DFT results

hexagonal LaAg3Zn2 intermetallic (P6/mmm, #191) | HSE06 (remark: without LO-TO splitting) | highest optical phonon frequency at Γ: 190 cm-1
tetragonal Pd2RhAl intermetallic (P4/mmm, #123) | HSE06 | elastic Debye temperature θ_D: 349.2 K
monoclinic zirconium platinum sulfide (ZrPtS4) (Cm, #8) | HSE06+D3(BJ) | Voigt–Reuss–Hill shear modulus: 26.53 GPa | Hill-averaged Young's modulus: 67.80 GPa | ν_VRH: 0.278
cubic cadmium mercury selenide (Cd3HgSe4) (Pm-3m, #221) | vdW-DF-cx (remark: doubtful: the cell and its end members may not have kept one structure) | mixing energy relative to CdSe and HgSe in the Fm-3m structure: 3.027 meV per atom
K3AuO (Pm-3m) | LDA | mean atomic volume: 26.0 Å³/atom [expt.: volume = 28.78 Å³/atom (diffraction)]
tetragonal magnesium tin nitride (MgSnN2) (I-42d, #122) | GGA-PBEsol (remark: without LO-TO splitting) | highest optical phonon frequency at Γ: 639 cm-1
tetragonal cesium zinc thallium fluoride (CsZnTlF4) (I4mm, #107), under uniaxial strain of +1% in the [001] direction | GGA-PBEsol (remark: without LO-TO splitting) | highest optical phonon frequency at Γ: 386 cm-1
tetragonal hafnium niobium germanide (Hf2NbGe) (P4/mmm, #123) | GGA-PBEsol | K_0: 139 GPa
Cd2In3GaO8 (R-3m) | PET-OMAD-S (machine-learned potential) (remark: without LO-TO splitting) | highest optical phonon frequency at Γ: 599 cm-1
orthorhombic molybdenum titanium silicide (Mo2TiSi3) (Amm2, #38) | r²SCAN | mean atomic volume: 14.2 Å³/atom
orthorhombic Na2GeBr3Cl (Amm2, #38) | PET-OMat-S (machine-learned potential) | ω_max(Γ) of the simulation cell: 191.5 cm-1
Cu4Zr2Se3S3 (Cm) | AM05 (remark: doubtful: it includes the strain energy of another functional's geometry) | ΔE_f: -0.78 eV/atom